Compound; Symmetry; System; Theory; Computed energy gap [eV]; observed
MgZnO2; Pna21; (100) surface, 11.3 Å film; HSE06; 3.6; Mg0.5Zn0.5O (alloy): band gap = 4.5 eV (film, metastable solid solution)
chalcopyrite BeGeN₂; -; (110) surface plane, 7.4 Å thick film; LDA; 1.8; bulk BeGeN2 (Pmc21): band gap = 4.9 eV (powder, diffuse reflectance)
V₂RuIrRh₈; C2/m, monoclinic; -; PBEsol; 0.0; -
Hf2Ta3; C2/m; -; OFR2; 0.0; -
Pt₂CuGa; P4/mmm, tetragonal; -; r2SCAN; 0.0; -
Pd₂PtZn₂O₈; C2/m, monoclinic; -; r2SCAN; 1.2; -
MgPbSnSe3; P3m1; (11-20) surface, 8.3 Å film; HISS; 2.1; -
Cu2CrSnS4; P-42m; -; N12; 0.0; -
CuAl₄; R-3m, rhombohedral; (0001) surface plane, 11.1 Å thick film; HISS; 0.0; -
Hg₂Zn₃S₄Se; Cm, monoclinic; -; HISS; 2.1; -
PdPtNiTe6; P312; -; HSE06; 0.0; -
Mo₂SSe₂Te; Cm, monoclinic; atomically thin sheet, 2-layer; HISS; 1.7; -
AuAg2; Immm; -; WC; 0.0; -
Ti₄BiSb₃; R3, rhombohedral; -; HSE12s; 0.0; -
HfCoGe; Pnma, orthorhombic; (001) surface plane, 3.6 Å thick film; HISS; 0.0; -
Co2Pd2Ni5; -; (100) film, about 10 Å thick (on the ordered crystal's own axes); WC; 0.0; -
TlF; -; (010) surface slab, with a thickness of about 9 Å; HSEsol; 3.6; -
V₂TiGa₂; P4/mbm, tetragonal; -; HSE06; 0.0; -
VCr3; Cmcm; (001) surface, 6.0 Å film; HSE06; 0.0; -
FeCo2Al3; P4/mmm; (101) surface, 8.0 Å film; PBEsol; 0.0; -
BaPdCuSi; R3m, rhombohedral; (11-20) surface plane, 4.2 Å thick film; MS1; 0.0; -
InBr2; Pnna; (001) surface, 15.5 Å film; r2SCAN+SOC; 3.0; -
Li₃Ba₂NbN₄; C2/c, monoclinic; (001) surface plane, 9.6 Å thick film; HISS+SOC; 2.7; -
NbMnCoGa; -; (110) film, about 10 Å thick; PBEsol; 0.0; -